rock-salt silver(I) chloride (space group Fm-3m, cubic), initial structure: rock salt by WC => average volume per atom 20.3 Å^3/atom; vs experiment: volume = 21.33 Å³/atom (diffraction)
Al6PAs5 (space group Pm, monoclinic), -1.5% (001) biaxial strain by DFT (PBEsol) => average volume per atom 22.0 Å^3/atom
BaZnOSe (space group Pm), -3% biaxial strain in the (001) plane by DFT (PBE) => average volume per atom 22.5 Å^3/atom
GaBSb2 (space group R3m) by DFT (r2SCAN) => average volume per atom 23.3 Å^3/atom
ScInTiSiO7 (space group P1, triclinic) by DFT (PBEsol) => average volume per atom 12.6 Å^3/atom
CoAgRu (space group I4mm, tetragonal) by SevenNet-0 (machine-learned potential) => average volume per atom 14.4 Å^3/atom
ScPb2NbO6 (space group Amm2, orthorhombic), -0.5% (001) biaxial strain by PET-OMAD-S (machine-learned potential) => average volume per atom 13.6 Å^3/atom
Sn2Cd2SeTe3 (space group Pmm2, orthorhombic), +2.4% axial strain in the [001] direction by rev-vdW-DF2 => average volume per atom 29.2 Å^3/atom
CsHgBr3 (space group Pm-3m, cubic) by PET-OMat-S (machine-learned potential) => average volume per atom 36.8 Å^3/atom; vs experiment: volume = 38.42 Å³/atom (diffraction)
lanthanum lutetium oxide (LaLuO3) (space group P3m1, trigonal), -1% (0001) biaxial strain by WC => average volume per atom 14.2 Å^3/atom
InGaBi2 (space group R3m, rhombohedral) by DFT-LDA => average volume per atom 33.8 Å^3/atom
LiZn (space group Cmmm, orthorhombic) by DFT (PBEsol) => average volume per atom 14.5 Å^3/atom; vs experiment: LiZn (Fd-3m): volume = 15.14 Å³/atom (diffraction)